| formula | symmetry | system | functional | calculated smallest direct gap [eV] | measured |
|---|---|---|---|---|---|
| Na2ZnSe2 | Ibam | - | LDA | 1.893 | band gap 2.9 eV (powder, diffuse reflectance) |
| monoclinic Ge2Si | C2/m, no. 12 | under biaxial strain of +0.5% in the (001) plane | PBE | 0.913 | - |
| YAlGa2N4 | Pm | - | PW91 | 2.091 | - |
| orthorhombic ordered Sn0.25Si0.75O2 | Immm, no. 71 | under biaxial strain of -1.5% in the (010) plane | PBE+D3 | 3.806 | - |
| AlN | F-43m | +2% biaxial strain in the (111) plane | GLLB-SC | 5.672 | AlN (F-43m): smallest direct gap 5.93 eV (film, spectroscopic ellipsometry) |
| hexagonal MoWS2Se2 | P-6m2, no. 187 | under biaxial strain of -3.6% in the (0001) plane | r2SCAN | 1.634 | MoWS2Se2 (alloy, P63/mmc): optical gap 1.74 eV (nanostructure, UV-Vis absorbance) |
| GeSiO4 | R-3m | - | SCAN | 4.385 | - |
| quartz-type germania | - | under biaxial strain of -1.2% in the (0001) plane | PBE | 3.308 | unstrained GeO2 (hexagonal, quartz type, P3121): band gap 6.6 eV |
| trigonal ordered MoS1.5Se0.5 | P3m1, no. 156 | uniaxial strain ∥ [11-20]: +1%, transverse dimensions constant | r²SCAN+rVV10 | 1.375 | - |
| tetragonal BaFCl | P4/nmm, no. 129 | under biaxial strain of -1% in the (100) plane | HSE06@PBE | 6.814 | - |
| tetragonal LaSi2TaO8 | I-4m2, no. 119 | - | PW91 | 3.207 | - |
| tetragonal ordered Hf0.5Zr0.5O2 | P-4m2, no. 115 | - | r2SCAN | 4.930 | - |